First-principles data

Compound & Space group & Case & Functional & Calculated VBM–CBM gap [eV] & observed \\
\hline
RuAuZn2 & Fm-3m & - & PBEsol+DMFT & 0.0 & - \\
orthorhombic RbSr2TaO5 & Immm & - & HSE & 4.9 & - \\
hexagonal Hf2Al & P63/mmc & - & MS0 & 0.0 & - \\
orthorhombic ordered Mg0.5Zn0.5S0.25Te0.75 & Pmm2 & under uniaxial strain of +3% in the [100] direction, other dimensions fixed & HSE & 2.1 & - \\
tetragonal CsNbO3 & P4mm & - & evGW0@PBEsol & 3.6 & - \\
monoclinic Pd2GeO6 & C2/m & - & ωB97X & 7.8 & - \\
monoclinic Hf3S5Se & Cm & - & HSE06+D3(BJ) & 1.4 & Hf3S5Se (alloy, P-3m1): band gap 1.73 eV (300 K, optical absorption edge) \\
TiMo2Si2C5 & R3m & - & GGA-PBEsol & 0.0 & - \\